DFT results

We ran DD-RSH-CAM on C8H6CrO4 (P-1) and found that its calculated min. direct gap is 6.043 eV. We ran r2SCAN on MnV5Cr2 (I4/mmm) (remark: doubtful: a missing or small moment may come from starting with too little spin, or none) and found that its volume is 12.2 Å³/atom. When orthorhombic InSb (Pmna, No. 53) (ε_[001] = -3%, uniaxial) is calculated with PBEsol, the volume is 26.9 Å³/atom. In experiments on unstrained InSb (F-43m), the volume is 34.12 Å³/atom (diffraction). We ran LDA on orthorhombic Ni5Ta3 (Cmmm, No. 65) and found that its calculated energy gap is 0.00 eV. When rhombohedral CCl6In4O (R3m, No. 160) is calculated with rVV10 (remark: without LO-TO splitting), the maximum zone-center phonon frequency (no LO-TO splitting) is 2133 cm⁻¹. We ran PBEsol on orthorhombic AuCo4NiSn2 (Amm2, No. 38) and found that its volume is 13.3 Å³/atom. We ran GFN1-xTB (tight binding) on rhombohedral Si5Sn (R32, No. 155) and found that its elastic stiffness coefficient c44 is 30.72 GPa, its Poisson's ratio νH in the Hill approximation is 0.294, its empirically estimated Vickers hardness is 5.900 GPa, its longitudinal wave speed cL in a polycrystal is 6.582 km/s, its polycrystalline transverse sound velocity is 3.552 km/s and its Debye temperature ΘD from the average sound velocity is 414.1 K. When tetragonal BrHg (I4/mmm, No. 139) (at the lattice parameters of HgCl) is calculated with HSE06+D3, the calculated min. direct gap is 3.475 eV and the hole effective mass (harmonic mean over directions) is 0.852 m_0. We ran r2SCAN on monoclinic AlHfN6Zr4 (C2/m, No. 12) and found that its volume is 12.9 Å³/atom. We ran r2SCAN+D3(BJ) on monoclinic As7BiS12 (Pm, No. 6) and found that its avg. 1NN shell distance (S site) is 2.471 Å. When cubic GaNiPdTi (F-43m, No. 216) is calculated with MS-B86bl, the ΔEf is -0.63 eV/atom. When rhombohedral CaCl6Li2Pb (R3, No. 146) (under uniaxial strain of +3% in the [0001] direction, other dimensions fixed) is calculated with r2SCAN+D3(BJ), the calculated energy gap is 4.77 eV. We ran r2SCAN on CuInF4 (P-43m) (at 4 GPa) and found that its mean nearest-neighbour distance is 1.953 Å. When trigonal NbS2Se2V (P-3m1, No. 164) (non-spin-polarized) is calculated with PBEsol, the density of states within about 0.4 eV of the Fermi energy is 0.619 states/eV per atom. When rock-salt SbSc (Fm-3m, No. 225) is calculated with vdW-DF2, the B0 is 57 GPa. In experiments on SbSc (Fm-3m), the bulk modulus is 58 GPa (powder, synchrotron X-ray diffraction under pressure). We ran r2SCAN on cubic Bi2NPZn6 (Fm-3m, No. 225) and found that its density is 7.787 g/cc, its mean nearest-neighbour distance is 2.327 Å, its cell parameter a is 9.002 Å and its average nearest-neighbor distance at the 6-coordinate P site is 2.436 Å. When hexagonal Al3Ti4 (P6/mmm, No. 191) (ε_[11-20] = -1%, uniaxial) is calculated with HSE06, the volume is 16.0 Å³/atom. When rhombohedral Pb2SeTe (R-3m, No. 166) is calculated with r2SCAN, the volume is 32.1 Å³/atom. When Ba2MgZnN (P4/mmm) is calculated with HSE06, the B0 is 37 GPa. We ran r2SCAN on orthorhombic Fe3Rh (Pmmn, No. 59) (remark: doubtful: it relaxed to a cell whose proportions differ from the given one's by over 8%) and found that its density of states within about 0.2 eV of the Fermi energy is 0.592 states/eV per atom, its spin polarisation of the electronic states near the Fermi level is -51.75 % and its highest spin moment of any atom is 3.123 Bohr magnetons. When rhombohedral Co3Fe2Pd2 (R3m, No. 160) is calculated with SevenNet-0 (machine-learned potential), the G_VRH is 39.93 GPa, the Hill Young's modulus EH is 110.7 GPa, the elastic stiffness coefficient c11 is 260.2 GPa, the elastic stiffness coefficient c12 is 152.4 GPa, the elastic stiffness coefficient c13 is 92.72 GPa and the elastic stiffness coefficient c33 is 264.1 GPa. When MgScGa6 (P4/mmm) is calculated with r2SCAN, the ΔEf is -0.26 eV/atom. When tetragonal FIRb (I4/mmm, No. 139) is calculated with TM, the hole effective mass (harmonic mean over directions) is 1.157 m_0. We ran r2SCAN on diaboleite (Cl2CuH4O4Pb2) and found that its ΔEf is -1.16 eV/atom.